Calculated properties

According to r²SCAN, ScAlN2 (P-4m2) (remark: without LO-TO splitting) has a highest optical phonon frequency at Γ of 669 cm⁻¹.

At the r²SCAN level, InAlSb2 (R3m, no. 160) shows a crystal density of 4.957 g/cm3, an average nearest-neighbor distance of 2.715 Å, a unit-cell edge length a of 4.501 Å, a unit-cell parameter c of 22.07 Å and a shortest distance between indium and a neighbouring atom of 2.795 Å.

According to PET-OMAD-S+D3(BJ) (machine-learned potential), rutile SnO2 ((100) in-plane biaxial strain of +1%) has a cell volume per atom of 12.1 Å3/atom. Measurements on unstrained SnO2 (P42/mnm) find a volume of 11.97 Å³/atom (diffraction).

According to PBEsol, Hf2SiGe (Amm2, no. 38) has a cell volume per atom of 17.2 Å3/atom.

According to PET-OMAD-S+D3(BJ) (machine-learned potential), Al4Sb3As (P21, no. 4) has a bulk modulus K of 58 GPa.

At the PBEsol level, Cu2Al2SSe3 (C2, no. 5) (remark: without LO-TO splitting) shows a highest optical phonon frequency at Γ of 405 cm⁻¹.

According to PBEsol, Lu3Zr (Pm-3m, no. 221) has a cell volume per atom of 25.5 Å3/atom.

At the rev-vdW-DF2 level, MgSe (P4/nmm) shows a cell volume per atom of 23.8 Å3/atom.

At the HSE06 level, NaNO2 (Amm2) shows a cell volume per atom of 13.4 Å3/atom. Measurements on NaNO2 (Imm2) find a volume of 13.00 Å³/atom (30 K, diffraction).

According to r²SCAN, Ba4As2HBr (R-3m, no. 166) has a calculated E_g of 1.51 eV.

According to GAM, TaTi2W2Mo (Amm2) has a N(E) within ~0.2 eV of E_F of 1.060 states/eV per atom.

According to PBEsol+DMFT, LuTiNO2 (I212121, no. 24) has a long-time d-shell moment in the paramagnet (maximum over sites) of 0.035 μ_B and a maximum equal-time d-shell moment of 1.252 μ_B.

According to PBEsol, BeHgS2 (R3m, no. 160) (remark: doubtful) has a direction-averaged optical dielectric constant of 7.806 and an orientationally averaged refractive index in the long-wavelength limit of 2.794.

At the rMS-RPBEl level, Ti3Au (P4/mmm, no. 123) shows a N(E) within ~0.2 eV of E_F of 1.000 states/eV per atom and a mean Fermi velocity ⟨v_F⟩ of 2.034 10⁵ m/s.

According to LDA, LuScSe2BrCl (Pmm2, no. 25) has a lowest optical phonon frequency at Γ (imaginary shown as negative) of 53.09 cm⁻¹.

At the PET-OMat-S+D3(BJ) (machine-learned potential) level, Ga2I3Br (C2, no. 5) shows a heat of formation of -0.78 eV atom⁻¹.